First-principles data

1. orthorhombic TiIrAl intermetallic in Pnma: r²SCAN average volume per atom 15.4 A^3/atom
2. orthorhombic Cs5Pd2Pb10 intermetallic in Amm2, NM calculation: r2SCAN+rVV10 mass per unit volume 7.40 g/cm³, E_coh per atom 2.85 eV per atom, DOS at EF 0.421 per eV per atom
3. monoclinic manganese tantalum fluoride MnTaF8 in C2: r2SCAN+U+rVV10 formation energy from the elements -3.11 eV per atom
4. orthorhombic MnHg intermetallic in Pnma: GGA-PBE average volume per atom 18.2 A^3/atom [lab value: MnHg (Pm-3m): volume = 18.21 Å³/atom (diffraction)]
5. trigonal K2FeIO6 in P-3m1: r2SCAN+U maximum on-site magnetic moment 3.99 Bohr magnetons, saturation magnetization 0.00 T, energy advantage of parallel spin alignment over the best alternative arrangement -13 meV per magnetic atom
6. rhombohedral Cs3SbS3 in R3m: r²SCAN formation energy from the elements -1.13 eV per atom
7. orthorhombic rubidium platinum sulfide Rb2Pt3S4 in Fddd: r²SCAN formation energy from the elements -0.86 eV per atom
8. cubic barium gadolinium uranium oxide Ba2GdUO6 in Fm-3m: r²SCAN (remark: the magnetic order is undecided) magnetic moment per atom 0.80 μ_B/atom
9. rhombohedral Mn2SeS in R-3m: HSE06 calculated minimum direct band gap 3.21 eV, mass per unit volume 4.84 g/cm³
10. orthorhombic cesium chromium fluoride CsCr2F6 in Imma: r2SCAN+U+rVV10 mass per unit volume 4.11 g/cm³, formation energy with respect to competing phases 2 meV/atom
11. cubic Na2S: r2SCANh magnetic moment per atom 0.00 μ_B/atom
12. monoclinic zinc manganese fluoride ZnMn2F6 in C2/m: HSE06 magnetic moment per atom 0.56 μ_B/atom
13. orthorhombic AsHBr2 in Cmc21: rev-vdW-DF2 average volume per atom 24.6 A^3/atom
14. K3Te7 in Cmmm: GGA-PBEsol magnetic moment per atom 0.00 μ_B/atom
15. orthorhombic thallium gold sulfide TlAuS2 in Cmcm: r2SCAN+rVV10 average volume per atom 28.1 A^3/atom
16. PrPt6B2 in P6/mmm: r²SCAN mass per unit volume 15.30 g/cm³, formation energy with respect to competing phases 457 meV/atom, DOS at EF 0.72 per eV per atom
17. Li6SmRh in P4mm: r²SCAN formation energy from the elements -0.15 eV per atom
18. monoclinic Cs2CrPS5 in P21/m: r2SCAN+rVV10 maximum on-site magnetic moment 2.68 Bohr magnetons, saturation magnetization 0.00 T, energy advantage of parallel spin alignment over the best alternative arrangement -5 meV per magnetic atom
19. hexagonal tantalum nickel boride TaNiB in P-62m: r²SCAN mass per unit volume 12.73 g/cm³, E_coh per atom 6.87 eV per atom, DOS at EF 0.27 per eV per atom
20. monoclinic SrLaCuGaO5 in Cm: r²SCAN mass per unit volume 5.99 g/cm³, formation energy with respect to competing phases 10 meV/atom, E_coh per atom 5.47 eV per atom
21. tetragonal zinc beryllium nitride ZnBe2N2 in I4/mmm: r²SCAN mass per unit volume 3.68 g/cm³, E_coh per atom 4.53 eV per atom
22. triclinic potassium manganese iron oxide KMnFeO4 in P1: r2SCAN+U average volume per atom 13.5 A^3/atom
23. orthorhombic perovskite GdGaO3: r²SCAN magnetic moment per atom 0.00 μ_B/atom
24. trigonal lanthanum copper zinc phosphide LaCuZnP2 in P3m1: GGA-PBE calculated band-gap energy 0.14 eV